DFT results

## hexagonal Pd2Si [P-62m], (11-20) plane strained biaxially by -3%
PET-OMAD-S (machine-learned potential) results
V/N: 14 Å3/atom
measured: unstrained Pd2Si (P-62m): volume 13.94 Å³/atom (diffraction)

## rhombohedral Sr2LuIn3O8 [R-3m]
HSE06 results
calculated energy band gap: 3.5 eV

## tetragonal Mn2CuCoSe4 [P-42m]
PBEsol+DMFT results
largest paramagnetic-state d-shell local moment at long times: 3.652 Bohr magnetons
max. instantaneous d moment: 3.822 Bohr magnetons

## rhombohedral NiSbSn [R-3m], (0001) plane strained biaxially by -1%
PET-OMAD-S (machine-learned potential) results
strain-induced change in total energy: 0.848 meV atom⁻¹
average in-plane stress (tensile positive): -0.691 GPa

## NaMgAsO4 [I-4]
SevenNet-0 (machine-learned potential) results
lowest optical phonon frequency at Γ (imaginary shown as negative): 138.1 1/cm

## tetragonal Ag2GaAsSe4 [I-4]
r2SCAN results
orientationally averaged effective hole mass (harmonic average): 0.643 m_0
median energy of optical transitions: 3.252 eV

## trigonal CdZn5Se4Te2 [P31m], +1.6% biaxial (0001) strain at constant perpendicular cell length
r2SCAN results
electron band mass: 0.12 m_0

## Ca4PtAg [C2/c], +2.4% biaxial strain in the (001) plane, other dimensions held
vdW-DF results
calculated energy band gap: 0.0 eV

## tetragonal CrPt4Ni3 [I4/mmm], -3.6% strain applied along the [001] axis
LDA results
density of electronic states g(E) within roughly 0.2 eV on either side of the Fermi level: 1.568 states/eV per atom
spin polarization P close to the Fermi level: 39.06 %
largest on-site spin moment: 1.846 Bohr magnetons

## monoclinic HAlSO5 [C2/c]
PBEsol results
calculated smallest direct gap: 5.970 eV

## FeGaSn [Pmmm]
r2SCAN results
remark: not the ground state; doubtful
V/N: 17 Å3/atom

## trigonal W3Se2Te4 [P3m1], -0.8% strain applied along the [1-100] axis
LDA results
calculated smallest direct gap: 0.372 eV